purple plague (AuAl2) [Fm-3m, no. 225], at 7.5 GPa
functional: r2SCAN
λ: 0.325
electronic MFP λe (T = 300 K): 19.99 nm

wurtzite beryllia
functional: PBEsol
remark: without LO-TO splitting
highest-frequency Γ mode without LO–TO splitting: 872 cm⁻¹
expt.: highest zone-centre phonon 1097 cm⁻¹ (bromellite, Raman)

InBP2 [P3m1, no. 156]
functional: PBE
volume per atom: 18.3 Å³/atom

CdTe (cadmium(II) telluride), +2.4% biaxial strain in the (001) plane
functional: PBE
hole effective mass (harmonic mean over directions): 0.113 m₀
strain-induced change in total energy: 4.700 meV per atom
avg. in-plane stress (+ = tension): 0.850 GPa
expt.: unstrained CdTe (F-43m): hole mass 0.72 m_e

HfZr2TiN4 [P4/mmm, no. 123]
functional: PET-OMat-S (machine-learned potential)
enthalpy of formation: -1.77 eV per atom

NbRu2Al [P4/mmm, no. 123]
functional: SevenNet-0 (machine-learned potential)
volume per atom: 14.7 Å³/atom
expt.: NbRu2Al (Fm-3m): volume 14.43 Å³/atom (diffraction)

AgCuSn2 [P-3m1, no. 164]
functional: PET-OMat-S (machine-learned potential)
remark: without LO-TO splitting
highest-frequency Γ mode without LO–TO splitting: 182 cm⁻¹

SrPb3Te4 [Pm-3m, no. 221]
functional: PBEsol
K0: 42 GPa

HfSnO4 [I41md]
functional: PW91
remark: doubtful: it includes the strain energy of another functional's geometry
alloy formation enthalpy from the P42/mnm parent compounds SnO2 and HfO2: 27.90 meV per atom

CSi5 [I-4m2, no. 119]
functional: PBEsol
remark: without LO-TO splitting
highest-frequency Γ mode without LO–TO splitting: 585 cm⁻¹

Ruddlesden-Popper distrontium titanate, -1% uniaxial strain along [001]
functional: rigid-ion Morse (force field)
volume per atom: 13.8 Å³/atom
expt.: unstrained Sr2TiO4 (I4/mmm): volume 13.58 Å³/atom (diffraction)

TiRuNiAl [P4mm, no. 99]
functional: PBEsol
electronic density of states near the Fermi level (within about 0.2 eV): 0.370 states/eV per atom
⟨vF⟩: 3.706 10⁵ m/s
shear modulus (VRH average): 97.27 GPa
E_VRH: 251.0 GPa
C11: 320.4 GPa
C12: 154.7 GPa

AgCuAl2 [Pmm2, no. 25]
functional: PBEsol
remark: without LO-TO splitting
highest-frequency Γ mode without LO–TO splitting: 332 cm⁻¹

hcp scandium [P6_3/mmc, no. 194], -4.5% uniaxial strain along [0001], other dimensions held
functional: PBEsol
average nearest-neighbor distance: 3.077 angstrom
minimum first-shell coordination distance d_min of Sc: 3.077 angstrom
largest Sc–ligand distance in the first coordination shell: 3.277 angstrom

TiSiC2 [P-4m2, no. 115]
functional: LDA
volume per atom: 11.3 Å³/atom

fluorite-type CoSi2 [Fm-3m], +0.75% uniaxial strain along [001]
functional: PET-MAD-S 1.6 (machine-learned potential)
volume per atom: 12.5 Å³/atom
expt.: unstrained CoSi2 (Fm-3m): volume 12.87 Å³/atom (diffraction)